DFT-r2SCAN predicts that Y2Ge3 (Fmmm, orthorhombic) has a magnetic moment of 0.00 Bohr magnetons per atom. DFT-r2SCAN predicts that KHg2AlTe4 (C2221) has a magnetic moment of 0.00 Bohr magnetons per atom. r2SCAN+U gives AgCuCo2O4 (R-3m) a magnetic moment of 0.00 Bohr magnetons per atom. DFT-r2SCAN predicts that Ta3Ru2 (R-3m, rhombohedral) has a magnetic moment of 0.00 Bohr magnetons per atom. DFT-HSE06 predicts that TlGaSi7Te12 (P1) has a magnetic moment of 0.00 Bohr magnetons per atom. DFT-r2SCAN gives Y9Sn4S10 (Cmmm) a magnetic moment of 0.00 Bohr magnetons per atom. HSE06+D3 predicts that Zn2AsBr (I-42d, tetragonal) has a magnetic moment of 0.00 Bohr magnetons per atom. DFT-r2SCAN predicts that B2 MgTl (Pm-3m, cubic) has a magnetic moment of 0.00 Bohr magnetons per atom. r2SCAN+rVV10 predicts that BiBO3 (R-3c) has a magnetic moment of 0.00 Bohr magnetons per atom. DFT-r2SCAN predicts that Mn2CoAl3 (P4/mmm) has a magnetic moment of 0.00 Bohr magnetons per atom. DFT-r2SCAN gives Y2HfO2N2 (Pbam, orthorhombic) a magnetic moment of 0.00 Bohr magnetons per atom. r2SCAN+rVV10 predicts that HgGe4Te5 (P3m1) has a magnetic moment of 0.00 Bohr magnetons per atom. DFT-r2SCAN gives NbMo6N4 (C2/m, monoclinic) a magnetic moment of 0.00 Bohr magnetons per atom. DFT-r2SCAN gives Li2PdGa (F-43m, cubic) a magnetic moment of 0.00 Bohr magnetons per atom. r2SCAN+U gives La3Ni2O7 (P21/m) a magnetic moment of 0.00 Bohr magnetons per atom. r2SCAN+rVV10 gives BeSi2CN2 (I-4m2, tetragonal) a magnetic moment of 0.00 Bohr magnetons per atom. r2SCAN+D4 gives Ta5C4S2 (R-3m, rhombohedral) a magnetic moment of 0.00 Bohr magnetons per atom. DFT-r2SCAN gives Ba3SrSc2Ta2O12 (Pn-3m, cubic) a magnetic moment of 0.00 Bohr magnetons per atom. r2SCAN+rVV10 gives Ba3Sn2S3 (I4/mmm, tetragonal) a magnetic moment of 0.00 Bohr magnetons per atom. DFT-r2SCAN gives Ca2CoMnN2 (P42/mnm, tetragonal) a magnetic moment of 0.00 Bohr magnetons per atom. DFT-PBEsol predicts that CuAl3 (P4/mmm) has a magnetic moment of 0.00 Bohr magnetons per atom. DFT-r2SCAN gives Al2TiO5 (Pnnm) a magnetic moment of 0.00 Bohr magnetons per atom. DFT-PBEsol gives InSb2O6 (P42/mnm, tetragonal) a magnetic moment of 0.00 Bohr magnetons per atom. DFT-HSE06 predicts that copper aluminum sulfide (Pna21, orthorhombic) has a magnetic moment of 0.00 Bohr magnetons per atom. DFT-r2SCAN predicts that Al2Ti5Si2N10 (P-3m1, trigonal) has a magnetic moment of 0.00 Bohr magnetons per atom. r2SCAN+rVV10 gives Bi2Sb (Pmma) a magnetic moment of 0.00 Bohr magnetons per atom. DFT-r2SCAN gives Ni2InGa (P63/mmc) a magnetic moment of 0.00 Bohr magnetons per atom. DFT-r2SCAN predicts that MgNb2N3 (P6322, hexagonal) has a magnetic moment of 0.00 Bohr magnetons per atom. r2SCAN+D4 predicts that ZrO(SeO3) (P21/m, monoclinic) has a magnetic moment of 0.00 Bohr magnetons per atom. OFR2 gives Heusler Co2FeSn (Fm-3m) a magnetic moment of 1.47 Bohr magnetons per atom. In experiments on Co2FeSn (Fm-3m), the saturation moment per atom is 1.295 μB (film, 5 K, magnetometry). DFT-r2SCAN predicts that Ti2O2N (Pmmn, orthorhombic) has a magnetic moment of 0.00 Bohr magnetons per atom. DFT-r2SCAN predicts that YSc(BO3)2 (R-3, rhombohedral) has a magnetic moment of 0.00 Bohr magnetons per atom.